Computed values

Q: What does DFT-HSE06 give for cubic perovskite potassium trifluoromanganate (Pm-3m)?
A: The net moment is 0.00 μB per atom.

Q: What does DFT-PBEsol give for CuAlCr$_{4}$S$_{8}$ (F-43m)?
A: The net moment is 0.85 μB per atom.

Task: estimate the PW91 result for a sheet of Ge2WCrTe6.
Answer: net moment 0.27 μB per atom

Q: What does DFT-PBE give for Fe$_{3}$CoNi$_{2}$ (C2/m) (+3% biaxial strain in the (001) plane)?
A: The net moment is 1.77 μB per atom.

Task: estimate the mBJ result for Cs$_{2}$NaFeF$_{6}$ (Fm-3m).
Answer: net moment 0.50 μB per atom

Task: estimate the TPSS result for SrTi3O6 (P4/mmm).
Answer: net moment 0.19 μB per atom

Q: What does DFT-PBEsol give for Co2TlSe2 (I4/mmm)?
A: The net moment is 0.33 μB per atom.

Q: What does DFT-PBEsol give for KCoF$_{3}$ (potassium trifluorocobaltate(II)) (P4/mmm) (-2% uniaxial strain along [100])?
A: The net moment is 0.00 μB per atom.

Q: What does DFT (LDA) give for a free-standing 2D crystal of CrCl$_{3}$ (chromic chloride) (+3% biaxial strain in its plane)?
A: The net moment is 0.75 μB per atom.

Task: estimate the DFT-PBE result for beta-NiZn (Pm-3m) (on the lattice of NiMn).
Answer: net moment 0.00 μB per atom

Q: What does DFT-PBEsol give for FeNiO2 (C2/m) (+0.5% uniaxial strain along [010])?
A: The net moment is 0.00 μB per atom.

Task: estimate the PBE+U result for AgMnTiO4 (Pnma).
Answer: net moment 0.57 μB per atom

Q: What does PBE+U give for Tl2CoSiO4 (Pc)?
A: The net moment is 0.38 μB per atom.

Q: What does DFT-HSE06 give for Mg$_{14}$CuCoO$_{16}$ (P4/mmm)?
A: The net moment is 0.12 μB per atom.

Task: estimate the DFT-PBEsol result for Mn$_{2}$GeMoO$_{7}$ (Cm) (-3% biaxial strain in the (001) plane).
Answer: net moment 0.91 μB per atom

Task: estimate the PBE+U result for gamma-HMnO2 (P21/c).
Answer: net moment 0.00 μB per atom

Task: estimate the DFT-PBE result for NiPd (P-3m1) (-1% uniaxial strain along [11-20]).
Answer: net moment 0.47 μB per atom

Q: What does vdW-DF-cx give for Co$_{5}$Pd$_{3}$ (C2/m) (-4.5% uniaxial strain along [010], other dimensions held)?
A: The net moment is 1.19 μB per atom.

Q: What does rev-vdW-DF2 give for TiCr$_{4}$C$_{5}$ (R-3m)?
A: The net moment is 0.42 μB per atom.

Task: estimate the DFT-PBE result for BaMn$_{4}$B (Pnma).
Answer: net moment 1.95 μB per atom

Q: What does DFT-PBEsol give for Mn6RuPtC2 (P4/mmm) (remark: doubtful)?
A: The net moment is 0.77 μB per atom.

Q: What does DFT (LDA) give for PVSe2Te2 (P2/m)?
A: The net moment is 0.00 μB per atom.

Q: What does PBE+U give for Ca$_{5}$Fe$_{2}$V$_{3}$O$_{14}$ (P1)?
A: The net moment is 0.04 μB per atom.

Q: What does DFT-PBEsol give for L10 NiFe (P4/mmm)?
A: The net moment is 1.58 μB per atom.
Experiment gives Fe0.5Ni0.5 (alloy, Fm-3m) a saturation moment per atom of 1.69 μB (experimental value quoted from Swartzendruber et al.).

Task: estimate the SCAN result for RuRh (Pm-3m) (remark: doubtful).
Answer: net moment 1.12 μB per atom

Q: What does DFT (LDA) give for VMoS$_{2}$Te$_{2}$ (P-6m2)?
A: The net moment is 0.00 μB per atom.

Task: estimate the DFT-PBE result for Hf$_{2}$VTiO$_{8}$ (P-4m2).
Answer: net moment 0.08 μB per atom

Q: What does DFT-PBE give for Fe$_{4}$P (P-43m)?
A: The net moment is 1.56 μB per atom.

Q: What does DFT (LDA) give for MoReTe$_{4}$ (P-6m2) (at 1 GPa)?
A: The net moment is 0.07 μB per atom.

Q: What does DFT (LDA) give for V$_{3}$Sb$_{2}$Se$_{3}$ (P-62m)?
A: The net moment is 0.45 μB per atom.

Q: What does DFT-r2SCAN give for V$_{2}$AgO$_{4}$ (I4$_{1}$/amd) (spins ferromagnetic)?
A: The net moment is 0.43 μB per atom.

Task: estimate the DFT-PBE result for BaMnCu$_{9}$P$_{4}$ (C2/m).
Answer: net moment 0.00 μB per atom